{"formula": "green phase Gd211", "xc": "r2SCAN+U", "lattice constant a [Å]": 12.294, "lattice constant b [Å]": 5.725, "lattice constant c [Å]": 7.236, "observed": "a = 12.321, b = 5.724, c = 7.226 Å (diffraction, on the paper's own axes)"}
{"formula": "CsB3O5 (cesium triborate)", "sg": "P212121, #19", "xc": "BLYP", "lattice constant a [Å]": 6.181, "lattice constant b [Å]": 8.615, "lattice constant c [Å]": 10.219, "observed": "a = 6.18, b = 8.48, c = 9.17 Å (diffraction, on the paper's own axes)"}
{"formula": "fluorite terbium dioxide", "sg": "Fm-3m, #225", "case": "explicit 4f valence electrons", "xc": "PBE0", "lattice constant a [Å]": 5.217, "observed": "a = 5.22 Å (fluorite type)"}
{"formula": "Ba2NbO6Tb", "sg": "I4/m, #87", "xc": "DFT-PBEsol", "lattice constant a [Å]": 5.927, "lattice constant c [Å]": 8.486, "observed": "a = 5.984, c = 8.482 Å (diffraction)"}
{"formula": "chalcopyrite copper iron sulfide", "xc": "optB86b-vdW", "lattice constant a [Å]": 5.223, "lattice constant c [Å]": 10.296, "observed": "a = 5.25 Å (chalcopyrite, 298 K)"}
{"formula": "rhombohedral perovskite cesium germanium chloride", "xc": "SCAN", "lattice constant a [Å]": 7.623, "lattice constant c [Å]": 9.414}
{"formula": "chalcopyrite silver aluminum telluride", "xc": "RPBE", "lattice constant a [Å]": 6.513, "lattice constant c [Å]": 12.330, "observed": "a = 6.309, c = 11.85 Å (chalcopyrite, 298 K)"}
{"formula": "MoBr3 (molybdenum tribromide)", "sg": "Pmmn, #59", "xc": "BLYP", "remark": "it relaxed far from the starting structure", "lattice constant a [Å]": 6.273, "lattice constant b [Å]": 21.811, "lattice constant c [Å]": 12.548, "observed": "a = 6.06, b = 11.423, c = 6.595 Å (diffraction, on the paper's own axes)"}
{"formula": "Cl3HgTl", "sg": "Pnma, #62", "xc": "AM05", "remark": "it relaxed far from the starting structure", "lattice constant a [Å]": 10.037, "lattice constant b [Å]": 4.489, "lattice constant c [Å]": 14.434, "observed": "a = 9.16, b = 4.355, c = 14.04 Å (powder X-ray diffraction, on the paper's own axes)"}
{"formula": "antifluorite rubidium oxide", "xc": "revPBE+D3", "lattice constant a [Å]": 6.818, "observed": "a = 6.742 Å (cubic)"}
{"formula": "skutterudite iridium triantimonide", "xc": "RPBE", "lattice constant a [Å]": 9.452, "observed": "a = 9.253 Å (skutterudite, 298 K)"}
{"formula": "InPd2Zr", "sg": "Fm-3m, #225", "xc": "r2SCANh", "lattice constant a [Å]": 6.568, "observed": "a = 6.553 Å (polycrystal, powder X-ray diffraction)"}
{"formula": "beta-iron monoboride", "sg": "Pnma, #62", "xc": "LAK", "lattice constant a [Å]": 5.668, "lattice constant b [Å]": 2.966, "lattice constant c [Å]": 4.210, "observed": "a = 5.501, b = 2.948, c = 4.06 Å (powder X-ray diffraction, on the paper's own axes)"}
{"formula": "neodymium orthoferrite perovskite", "xc": "RPBE", "lattice constant a [Å]": 5.755, "lattice constant b [Å]": 7.877, "lattice constant c [Å]": 5.508, "observed": "a = 5.578, b = 7.764, c = 5.455 Å (295 K, powder XRD, on the paper's own axes)"}
{"formula": "AuSe (gold monoselenide)", "sg": "C2/m, #12", "xc": "DFT-r2SCAN", "lattice constant a [Å]": 8.820, "lattice constant b [Å]": 3.691, "lattice constant c [Å]": 6.362, "cell angle β [degrees]": 104.33, "observed": "a = 8.363 Å (powder X-ray diffraction, on the paper's own axes)"}
{"formula": "Ba4Ag3Ge20", "sg": "Pm-3n", "xc": "HSE06+D3", "lattice constant a [Å]": 10.717, "observed": "a = 10.84 Å (diffraction)"}
{"formula": "HoPO4 (holmium phosphate)", "sg": "I41/amd, #141", "xc": "HSE06+D3", "lattice constant a [Å]": 6.818, "lattice constant c [Å]": 5.965, "observed": "a = 6.891, c = 6.031 Å (zircon)"}
{"formula": "O11Pr2Te4", "sg": "C2/c, #15", "xc": "B3LYP", "lattice constant a [Å]": 12.939, "lattice constant b [Å]": 5.361, "lattice constant c [Å]": 16.934, "cell angle β [degrees]": 103.78}
{"formula": "spinel zinc gallate", "sg": "Fd-3m, #227", "xc": "DFT-PBE", "lattice constant a [Å]": 8.455, "observed": "a = 8.32 Å (spinel)"}
{"formula": "full-Heusler Ru2SiTi", "xc": "rev-vdW-DF2", "lattice constant a [Å]": 5.972, "observed": "a = 5.96 Å (L2_1, powder, XRD Rietveld refinement)"}
{"formula": "Ag2O2Pd", "sg": "Immm, #71", "xc": "RPBE", "lattice constant a [Å]": 3.089, "lattice constant b [Å]": 4.586, "lattice constant c [Å]": 10.730, "observed": "a = 3.008, b = 4.555, c = 9.898 Å (diffraction, on the paper's own axes)"}
{"formula": "NaInO2 (sodium indate)", "sg": "R-3m, #166", "xc": "revPBE+D3", "lattice constant a [Å]": 3.255, "lattice constant c [Å]": 16.353, "observed": "a = 3.235, c = 16.35 Å (CsCl2I type)"}
{"formula": "siderite (FeCO3)", "sg": "R-3c", "xc": "DFT (LDA)", "lattice constant a [Å]": 4.621, "lattice constant c [Å]": 14.424, "observed": "a = 4.689, c = 15.373 Å (siderite, calcite type)"}
{"formula": "spinel cadmium chromium selenide", "sg": "Fd-3m, #227", "xc": "DFT-PBEsol", "lattice constant a [Å]": 10.676, "observed": "a = 10.74 Å (cubic spinel, 300 K, X-ray diffraction)"}